First-principles data

Task: estimate the HSE result for tetragonal FeAlO₄ [I4₁md].
Answer: E_f -1.7 eV/atom

Task: estimate the TM result for WTaMoNi5 [Cm] (remark: doubtful: it includes the strain energy of another functional's geometry).
Answer: E_f 0.0 eV/atom

Task: estimate the PET-OMAD-S (machine-learned potential) result for La4AgAuPb4 [Cm].
Answer: E_f -0.6 eV/atom

Task: estimate the HSE result for monoclinic SnSc₂Se₂Te₂ [C2] (C2 ordered phase).
Answer: E_f -1.2 eV/atom

Task: estimate the LDA result for Sc2LiGa2 [P4/mbm] (remark: doubtful: it includes the strain energy of another functional's geometry).
Answer: E_f -0.5 eV/atom

Q: What does RPA@PBEsol give for Co7Ge [Fm-3m] (remark: doubtful: it includes the strain energy of another functional's geometry)?
A: The E_f is 0.0 eV/atom.

Task: estimate the vdW-DF3-opt1 result for trigonal Ti₂Si₂MoC₅ [P3m1] (P3m1 ordered phase, 12% dissimilar pairs) (remark: doubtful: it includes the strain energy of another functional's geometry).
Answer: E_f 0.0 eV/atom

Task: estimate the LDA result for tetragonal MnFeAl [I4mm] (remark: doubtful: it includes the strain energy of another functional's geometry).
Answer: E_f -0.3 eV/atom

Task: estimate the GGA-PBEsol result for tetragonal Ta₈GaP₃ [P422].
Answer: E_f -0.6 eV/atom

Q: What does r2SCAN+SOC give for trigonal Nb₄W₃Mo₂ [P3̄m1]?
A: The E_f is -0.1 eV/atom.

Task: estimate the r²SCAN result for orthorhombic Si₂GeO₆ [C222].
Answer: E_f -2.6 eV/atom

Task: estimate the PET-OMat-S (machine-learned potential) result for IrNiCu5 [Cm].
Answer: E_f 0.1 eV/atom

Task: estimate the MACE-MPA-0 (machine-learned potential) result for cubic Cr₃Si [Fm3̄m].
Answer: E_f -0.2 eV/atom
Experimentally, Cr3Si (Pm-3n) has a formation enthalpy of -33.7 kcal/mol (298 K).

Task: estimate the mBEEF result for HfTi2N [Cmmm].
Answer: E_f -1.1 eV/atom

Q: What does OFR2 give for HgN6 [P21/c] (remark: doubtful: it includes the strain energy of another functional's geometry)?
A: The E_f is 0.6 eV/atom.
When HgN6 (Pca21) is measured, the formation enthalpy is 133 kcal/mol (single crystal, 298 K).

Task: estimate the PET-OMat-S (machine-learned potential) result for AuCu3-type PuAl₃.
Answer: E_f -0.3 eV/atom
Experiment gives PuAl3 (9-layer polytype, R-3m) a formation enthalpy of -180.7 kJ/mol, or -0.4683 eV/atom (solution calorimetry).